L21 TiRu2Ge; HSEsol; cell parameter a: 5.973 Å; vs observed: a = 6.034 Å (polycrystal, 300 K, powder X-ray diffraction)
KLuW2O8 (space group C2/c); DFT-LDA (remark: the highest of several in any direction); LO phonon frequency at Γ: 941 cm^-1
Li6Rb5B11O22 (space group C2), using the r²SCAN-relaxed structure; G₀W₀@HSE06; calculated bandgap: 8.17 eV
rutile MgF2 (space group P42/mnm), on the r2SCAN structure; diffusion Monte Carlo; energy required to separate the solid into free neutral atoms: 4.97 eV per atom; vs observed: cohesive energy 4.91 eV per atom (heats of formation)
A15 GaV3 (space group Pm-3n); HSEsol; formation energy: -0.41 eV per atom
Ti2La2O7 (space group P21); PBE0; optical dielectric constant: 4.69
rock-salt BaO (space group Fm-3m); optB88-vdW; TO phonon wavenumber at the Brillouin zone centre: 108 cm^-1; vs observed: zone-centre TO phonon 132 cm⁻¹ (cubic)
CoP (space group Pnma); r2SCAN+rVV10; cell parameter a: 4.993 Å; unit-cell edge length b: 3.251 Å; unit cell dimension c: 5.530 Å; vs observed: a = 5.6 Å (oP8, on the paper's own axes)
In3Gd (space group Pm-3m); r2SCAN+rVV10; spin moment per Gd atom: 7.22 μB
MnBi2Te4 (space group R-3m); MS2, Reuss's bound, as under hydrostatic pressure; incompressibility: 18 GPa
BiAgCs2Br6 (space group Fm-3m); B3LYP; cell parameter a: 11.646 Å; vs observed: a = 11.27 Å (cubic double perovskite, single crystal, single-crystal X-ray diffraction)
wurtzite AlN (space group P63mc), using the r²SCAN-relaxed structure; CAM-B3LYP; calculated smallest direct gap: 8.97 eV; vs observed: band gap 6.2 eV (adamantine, 300 K)
hexagonal Mn3Ge; BLYP; cell parameter a: 5.235 Å; unit cell dimension c: 4.302 Å; vs observed: a = 5.347 Å (D0_19, composition Mn3.4Ge)
Re4Si7 (space group Cm); RPBE; cell parameter a: 23.366 Å; unit-cell edge length b: 3.170 Å; unit cell dimension c: 8.371 Å; unit-cell angle β: 92.82 degrees
rock-salt HfC (space group Fm-3m); DFT-LDA; formation energy: -1.02 eV per atom; vs observed: formation enthalpy -230.1 kJ/mol (298 K)
CsYHgSe3 (space group Cmcm); HSE06, corrected for spin-orbit coupling; calculated smallest direct gap: 2.23 eV; vs observed: band gap 2.54 eV (single crystal, (001) face, single-crystal optical absorption)
Ga2Na2GeS6 (space group Fdd2), using the r²SCAN-relaxed structure; r2SCANh; calculated bandgap: 3.89 eV; vs observed: band gap 3.1 eV (orthorhombic)
K2O2 (space group Cmce); vdW-DF3-opt2; cell parameter a: 6.701 Å; unit-cell edge length b: 6.932 Å; unit cell dimension c: 6.411 Å; vs observed: a = 6.736, b = 7.001, c = 6.479 Å (diffraction, on the paper's own axes)
Ni3S4 (space group Fd-3m); GGA-PBEsol; magnetic moment: 0.00 μ_B/atom
CuEr2BaO5 (space group Pnma); BLYP; formation energy: -2.82 eV per atom
red bronze Mo3KO9; B3LYP; calculated smallest direct gap: 1.47 eV
KTP-type RbTiO5As; r²SCAN; calculated bandgap: 3.61 eV
α-CdSO4 (space group Pmn21); PET-OMat (a learned potential that was trained on PBE), at its own relaxed structure and not DFT's; atomic volume: 13.1 A^3/atom; vs observed: volume 12.12 Å³/atom (diffraction)
RbH3Se2O6 (space group P212121); AM05; atomic volume: 14.8 A^3/atom; vs observed: volume 13.74 Å³/atom (diffraction)